Q: What does HSE06 hybrid DFT give for PtLuGe3 (space group I4mm) (cell parameters taken from LaPtGe3)?
A: The theoretical band gap is 0.00 eV.

Task: estimate the r2SCAN meta-GGA result for CdCaBaS3 (space group Cmcm).
Answer: mean electron effective mass 0.55 electron masses

Task: estimate the r2SCAN meta-GGA result for Ti3Ir (space group Fm-3m).
Answer: theoretical band gap 0.00 eV
Experiment gives Ti3Ir (Pm-3n) a band gap of 0 eV (a metal, no gap).

Task: estimate the DFT (PBEsol) result for In4NAs3 (space group Amm2).
Answer: volume 24.5 Å³ per atom

Task: estimate the HSE06 hybrid DFT result for SnVTa (space group Imma) (cell parameters taken from TaVGa).
Answer: density of states within about 0.2 eV of the Fermi level 0.368 states/eV per atom

Task: estimate the DFT (PBEsol) result for SnMnSr2O6 (space group I4/m) (biaxial ε∥ = -2.4%, (001) plane).
Answer: largest spin moment on one atom 2.465 μB, energy relative to the unstrained cell 13.79 meV/atom and mean in-plane stress, positive in tension -7.931 GPa

Q: What does r2SCAN+D3(BJ) give for Cs6OTe2 (space group P-3m1) (remark: doubtful)?
A: The hole mass (harmonic mean over directions) is 1.618 m_e.

Task: estimate the r2SCAN meta-GGA result for CuPdSc (space group Cmcm).
Answer: density 7.306 g/cm³, mean distance to the nearest neighbour 2.643 Å, lattice constant a 4.262 Å, lattice constant b 8.961 Å, lattice constant c 5.117 Å and mean distance from the Pd site to its 11 nearest neighbours 2.770 Å